SnGe7As8Se8 (P2) by rVV10 => formation energy -0.15 eV per atom
osbornite (titanium(III) nitride) by r2SCAN meta-GGA => resistivity at 300 K 16.6 μΩ cm [lab value: resistivity = 22 μΩ cm (NaCl type)]
Ru2Ga3 (I4/mmm, No. 139) by r2SCAN meta-GGA => resistivity from phonons at 300 K (in the basal plane) 19.20 μΩ cm, resistivity from phonons at 300 K (along c) 47.04 μΩ cm, electron-phonon coupling constant λ 0.450, electrons' mean free path at 300 K 6.705 nm
InVO4 (indium orthovanadate) (Cmcm, No. 63) by HSE06 hybrid DFT => volume 13.6 Å³ per atom [lab value: volume = 13.53 Å³/atom (diffraction)]